Simulation summary

According to HSE06, BiNa3O6Zn2 (C2/m, No. 12) has a calculated band gap of 2.84 eV.
At the HSE06 level, InS3Sm (Pnma, No. 62) (remark: 4f levels left out) shows a calculated band gap of 1.66 eV.
According to r2SCAN, IrTa2V (Fm-3m, No. 225) has a calculated band gap of 0.00 eV.
At the HSEsol level, Be7HgSb16Sn8 (I-4, No. 82) shows a calculated band gap of 0.48 eV.
Measurements on O2SrZn (Pnma) find a band gap of 3.95 eV (nanostructure, optical absorption edge). At the r2SCAN level, O2SrZn (Pnma, No. 62) shows a calculated band gap of 2.78 eV.
According to DD-r2SCANH with spin-orbit coupling, OPoSr2 (P4/nmm, No. 129) has a calculated band gap of 2.53 eV.
According to G0W0 with spin-orbit coupling, ordered Mg2.5Zn0.5N2 (Pmmn, No. 59) has a calculated band gap of 2.40 eV.
At the GW (G0W0 from r2SCAN) level, Dy6LaO36Pr17 (P1, No. 1) (remark: 4f levels left out) shows a calculated band gap of 5.82 eV.
At the HSE06 level, B2CdO6Ti (R-3, No. 148) shows a calculated band gap of 4.52 eV.
According to HSE06, BiCl6K3 (P4_2/m, No. 84) has a calculated band gap of 4.70 eV.
According to HSE06, ordered AgAlSe1.5S0.5 (C2, No. 5) has a calculated band gap of 2.49 eV.
According to r2SCAN, AlMg2Tm3 (P-3m1, No. 164) (remark: 4f levels left out) has a calculated band gap of 0.00 eV.
Measurements on Cu2ZnSiTe4 (tetragonal, I-42m) find a band gap of 1.47 eV. At the DD-r2SCANH with spin-orbit coupling level, Cu2ZnSiTe4 (I-4) shows a calculated band gap of 1.02 eV.
According to HSE06, β-MgO4S has a calculated band gap of 7.84 eV.
According to HSE06, Be8Al8MoSi7N24 (P1) has a calculated band gap of 2.81 eV.
At the HSE06 level, Pb5Zr4TiO15 (Cm) shows a calculated band gap of 3.99 eV.
According to HSE06, CS14 (R-3m, No. 166) has a calculated band gap of 3.34 eV.
According to HSE06 with spin-orbit coupling, Pd3Tl2S2 (R-3m) has a calculated band gap of 0.00 eV.
According to r2SCAN, Ag2Au3 (P4/m) has a calculated band gap of 0.00 eV.
According to HSE06, As2BaCa2O8 (R-3, No. 148) has a calculated band gap of 6.07 eV.
At the HSEsol level, Ag16Ca7CuTe16 (Cm, No. 8) shows a calculated band gap of 0.00 eV.
At the evGW0 level, Li3S4Sb (Pmn2_1, No. 31) shows a calculated band gap of 4.51 eV.
According to HSE06, H6Na2O6Sn (P-3, No. 147) has a calculated band gap of 5.71 eV.
At the r2SCAN level, AlC8O16Ti48 (P31m, No. 157) (ISPIN = 1) shows a calculated band gap of 0.00 eV.